First-principles data

formula; symmetry; system; measured; theory; remark; result
H2CdSnO4; Pm, no. 6; -; -; HSE06@PBE; -; calculated band gap 2.7 eV
SnPtS2Se2; P2/m; -; -; rev-vdW-DF2; doubtful: it includes the strain energy of another functional's geometry; formation energy -0.5 eV/atom
PtNiSi2; Pmn21, no. 31; +4.5% biaxial strain in the (010) plane; -; DFT-PBEsol; -; calculated band gap 0.0 eV
wurtzite CdO; P63mc, no. 186; +3% biaxial strain in the (11-20) plane; unstrained CdO (Fm-3m): volume = 12.94 Å³/atom (diffraction); DFT-PBE; -; volume 17 Å³/atom
In2Ga2SSe3; P3m1, no. 156; -; -; PBE+D3(BJ); -; hole mass (harmonic mean over directions) 0.177 m_e
ordered In0.5Ga0.5S; P-6m2, no. 187; +2.25% biaxial strain in the (0001) plane; -; DFT (LDA); -; volume 24 Å³/atom
BaSrCaMgSi2O8; P3m1; +3% uniaxial strain along [0001], other dimensions held; -; PBE0@PBE; -; calculated smallest direct gap 7.016 eV
In2Te3; -; sheet; -; DFT-PBEsol; -; work function 5.3 eV